Calculated properties

Q: What does DFT (PBEsol) give for Pb2HfTiO6 (P4mm) (remark: doubtful)?
A: The shear modulus (Hill average) is 51.18 GPa, the Young's modulus (Hill average) is 135.8 GPa, the elastic constant C44 is 30.60 GPa, the Poisson's ratio (Hill average) is 0.326, the longitudinal speed of sound in a polycrystal is 4.641 km/s and the transverse speed of sound in a polycrystal is 2.357 km/s.

Task: estimate the DFT (PBEsol) result for LuGa2AlS6 (R3).
Answer: energy of formation -1.02 eV/atom

Q: What does PBEsol0 give for Sc2AlN3 (I-4m2)?
A: The theoretical smallest direct gap is 4.281 eV.

Q: What does DFT-LDA give for InAlPAs (R3m) (-1% biaxial strain in the (10-10) plane)?
A: The theoretical smallest direct gap is 0.850 eV.

Q: What does BLYP give for IrPtGeSi (Pm)?
A: The density of states within about 0.2 eV of the Fermi level is 0.166 states/eV per atom.

Task: estimate the DFT (PBEsol) result for Ru2PtNi (P3m1) (-0.5% biaxial strain in the (0001) plane).
Answer: theoretical band gap 0.00 eV

Q: What does PBE+U give for SrYV3O7 (Cmm2)?
A: The volume is 15.1 Å³/atom.

Task: estimate the PET-MAD-S 1.6 (machine-learned potential) result for Li9Sn4 (P63/mmc) (+1.6% biaxial strain in the (0001) plane).
Answer: volume 19.5 Å³/atom

Task: estimate the SCAN result for AuInAl (F-43m).
Answer: volume 20.3 Å³/atom

Task: estimate the DFT (PBE) result for Cu3Au-type Ni3Mn.
Answer: density of states within about 0.2 eV of the Fermi level 0.820 states/eV per atom, spin polarisation near the Fermi level -9.10 % and largest spin moment on one atom 3.601 μB
As measured, it has an ordered moment of 3.18 μB (powder, for Mn, ordered, W = 0.905, neutron diffraction).

Q: What does r2SCAN meta-GGA give for Li2SmNd (Fm-3m)?
A: The volume is 31.1 Å³/atom.

Q: What does DFT (PBE) give for zinc blende gallium phosphide (F-43m) (remark: without LO-TO splitting)?
A: The top optical phonon is 351 cm-1.
Experiment gives GaP (F-43m) a highest zone-centre phonon of 367 cm⁻¹ (zinc blende, Raman spectroscopy).

Q: What does DFT-LDA give for ReSSe (P-1) (remark: doubtful)?
A: The mean electron mass is 0.72 m_e.

Task: estimate the DFT (PBEsol) result for beta-tellurium trioxide (-4.5% biaxial strain in the (0001) plane) (remark: doubtful).
Answer: mean electronic relative permittivity 5.324 and long-wavelength refractive index (mean over directions) 2.308

Task: estimate the DFT (PBE) result for Ca4Fe3B2C3 (C2/m).
Answer: lattice constant a 11.96 Å, lattice constant b 3.704 Å, lattice constant c 9.976 Å and β of the conventional cell 113.8 °

Q: What does B3LYP give for beta-yttrium pyrosilicate (C2/m)?
A: The theoretical band gap is 6.86 eV.

Task: estimate the DFT (PBEsol) result for MgPdO2 (R-3m) (on the lattice of MgNiO2).
Answer: mean distance to the nearest neighbour 2.044 Å and mean distance from the Pd site to its 6 nearest neighbours 2.186 Å

Task: estimate the DFT (PBEsol) result for CeMo2CSi2 (P4/mmm) (+1% biaxial strain in the (110) plane) (remark: doubtful).
Answer: density of states within about 0.2 eV of the Fermi level 0.803 states/eV per atom

Task: estimate the DFT (PBEsol) result for AgGaSeTe (Cc) (-2.4% biaxial strain in the (001) plane).
Answer: energy relative to the unstrained cell 5.561 meV/atom and mean in-plane stress, positive in tension -1.367 GPa

Task: estimate the PBE+D3(BJ) result for AuInS2 (P3m1) (remark: doubtful: it includes the strain energy of another functional's geometry).
Answer: energy of formation -0.27 eV/atom

Q: What does DFT-LDA give for PtCo3Ge2Si2 (Pm) (remark: doubtful: it includes the strain energy of another functional's geometry)?
A: The energy of formation is -0.51 eV/atom.

Task: estimate the DFT (PBE) result for HfZrTi2Si8 (Cm) (+2.4% biaxial strain in the (001) plane, other dimensions held).
Answer: density of states within about 0.4 eV of the Fermi level 0.311 states/eV per atom and mean in-plane stress, positive in tension 7.630 GPa

Q: What does WC give for MoZrN2 (Pnnm) (on the lattice of MoRuN2)?
A: The density of states within about 0.2 eV of the Fermi level is 0.379 states/eV per atom.

Q: What does r2SCAN meta-GGA give for Nb2Se5 (I4/mmm)?
A: The density of states within about 0.2 eV of the Fermi level is 0.497 states/eV per atom.

Task: estimate the MACE-MPA-0 (machine-learned potential) result for Co2NiSi6 (P-3m1) (+2.4% uniaxial strain along [0001]).
Answer: energy relative to the unstrained cell 5.622 meV/atom and uniaxial stress, positive in tension 5.464 GPa

Task: estimate the PET-OMat-S (machine-learned potential) result for HfPb4Ge5 (I-4).
Answer: elastic constant C44 14.43 GPa, Poisson's ratio (Hill average) 0.371, longitudinal speed of sound in a polycrystal 2.800 km/s, transverse speed of sound in a polycrystal 1.270 km/s and elastic Debye temperature 133.4 K

Q: What does SevenNet-0 (machine-learned potential) give for Sr3HfTi2O9 (P4/mmm)?
A: The lowest optical phonon at the zone centre (negative if imaginary) is -195.5 cm⁻¹.

Q: What does PBE+D3(BJ) give for gallium nitride (P63/mmc)?
A: The energy of formation is -0.01 eV/atom.
Measurements on GaN (P63mc) find a formation enthalpy of -37.7 kcal/mol (N2 equilibrium pressure).

Q: What does HSE06 hybrid DFT give for boron nitride (P-6m2)?
A: The theoretical band gap is 5.70 eV.
In experiments on BN (P-6m2), the optical gap is 6.04 eV (deep-UV cryogenic micro-photoluminescence of the exciton).

Q: What does DFT (PBE) give for layered perovskite distrontium ruthenate (+1% uniaxial strain along [100])?
A: The net moment is 0.06 μB/atom.

Q: What does r2SCAN meta-GGA give for LaLuAl2O6 (P4/mmm) (at 2.5 GPa)?
A: The mean electron mass is 0.51 m_e.

Q: What does DFT (PBE) give for MoFeCo2P2 (P-62m) (+3% uniaxial strain along [0001])?
A: The lattice constant a is 5.723 Å, the lattice constant c is 7.436 Å, the density is 7.831 g/cm³, the mean distance to the nearest neighbour is 2.232 Å, the shortest distance from P to its first shell of neighbours is 2.163 Å and the longest distance from P to its first shell of neighbours is 2.614 Å.